Computed values

Compound & Space group & Theory & Average volume per atom [Å³ per atom] & experimental value \\
\hline
potassium beryllium phosphate & R3 & DFT-r2SCAN & 13 & KBePO4 (Pna21): volume 12.51 Å³/atom (diffraction) \\
NbS & P-6m2 & DFT-r2SCAN & 16 & volume 15.55 Å³/atom (diffraction) \\
PbAgCs₂F₆ & Fm3̄m & DFT-r2SCAN & 20 & - \\
Nb2Ni6Be9Ga2 & R-3m & DFT-r2SCAN & 10 & - \\
C₂₈P₁₀OCl₆ & P3 & r2SCAN+rVV10 & 15 & - \\
Ba2ZrReO6 & Fm-3m & DFT-r2SCAN & 14 & - \\
CaDyV2O6 & P1 & r2SCAN+U & 11 & - \\
AgICl₈ & C2/c & DFT-PBE & 38 & - \\